crystal, space group, system, functional, remark, result, observed
Li2MgMnF6, "R3, #146", "Li-site Cd (site 1 of 2), substituted fraction x = 1/8", HSE06 hybrid DFT, -, calculated widest gap near the Fermi level 2.693 eV; calculated gap between filled and empty levels 1.190 eV; net spin moment of the cell 21 μB; largest spin moment on one atom 4.436 μB, -
TiZrTaSe6, -, "Ti-site Sn in a sheet, substituted fraction x = 1/4", HSE06 hybrid DFT, -, calculated widest gap near the Fermi level 0.334 eV; calculated gap between filled and empty levels 0.000 eV, -
hafnium germanate, "P21212, #18", -, r2SCAN meta-GGA, -, calculated widest gap near the Fermi level 3.785 eV; calculated gap between filled and empty levels 3.785 eV, -
MgCd2ZnSe4, "Pm, #6", "neutral Zn-on-Mg antisite, 32-atom supercell", DFT (PBEsol), -, calculated widest gap near the Fermi level 0.926 eV; calculated gap between filled and empty levels 0.926 eV, -
CuMnGaS3, "P1, #1", -, r2SCAN meta-GGA, -, calculated widest gap near the Fermi level 1.195 eV; calculated gap between filled and empty levels 1.195 eV, -
sodium triniobate, "Pmmn, #59", "Nb-site Hf (4-fold site), substituted fraction x = 1/12", HISS, -, calculated widest gap near the Fermi level 2.338 eV; calculated gap between filled and empty levels 2.260 eV; net spin moment of the cell 1 μB; largest spin moment on one atom 0.479 μB, -
Pb3SSeTe, "P3m1, #156", -, HSE12, -, calculated widest gap near the Fermi level 1.095 eV; calculated gap between filled and empty levels 1.095 eV, -
beta-germanium(IV) nitride, "P63/m, #176", "N-site P (site 2 of 2), substituted fraction x = 1/24", mBJ, -, calculated widest gap near the Fermi level 1.851 eV; calculated gap between filled and empty levels 1.851 eV, -
thortveitite (scandium pyrosilicate), "C2/m, #12", "Sc-site Er, substituted fraction x = 1/8", HSE06 hybrid DFT, doubtful, calculated widest gap near the Fermi level 6.509 eV, -
SnSb2Te4, "R-3m, #166", "Te-site Se (3-fold site), substituted fraction x = 1/16", HSE12s, -, calculated widest gap near the Fermi level 0.542 eV; calculated gap between filled and empty levels 0.542 eV, -
MgSnP2O8, "C2/m, #12", "P-site As, substituted fraction x = 1/6", HSE12s, -, calculated widest gap near the Fermi level 5.214 eV; calculated gap between filled and empty levels 5.214 eV, -
Ba2BiTaO6, "C2/m, #12", "Bi-site Ni, substituted fraction x = 1/4", r2SCAN meta-GGA, "doubtful: the moment doesn't fit the electron count, so bands are partly filled on this k-mesh", calculated widest gap near the Fermi level 1.537 eV; calculated gap between filled and empty levels 0.000 eV, "Ba2BiTaO6 (R-3): band gap 3.2 eV (film, 40 nm, optical absorption)"
tetragonal SrHfO3, I4/mcm, -, HSE12, -, calculated widest gap near the Fermi level 6.209 eV; calculated gap between filled and empty levels 6.209 eV, "SrHfO3 (cubic perovskite, Pm-3m): band gap 6.1 eV"
silver aluminum disulfide, "P3m1, #156", "S-site Se (4-fold site), with 12.5% selenium", r2SCAN+rVV10, -, calculated widest gap near the Fermi level 2.039 eV; calculated gap between filled and empty levels 2.039 eV, "undoped AgAlS2 (I-42d): band gap 3.13 eV (single crystal, room-temperature gap)"
K2SrTa2O7, I4/mmm, "neutral O vacancy (site 1 of 3), 24-atom cell", HSE06 hybrid DFT, -, calculated widest gap near the Fermi level 3.127 eV; calculated gap between filled and empty levels 0.000 eV, "K2SrTa2O7 (I4/mmm): optical gap 3.8 eV (roughly, at an unstated temperature, by diffuse reflectance, on a powder)"
Cu2ZnSnS4, I-42m, -, HSE03, -, calculated widest gap near the Fermi level 1.055 eV; calculated gap between filled and empty levels 1.055 eV, -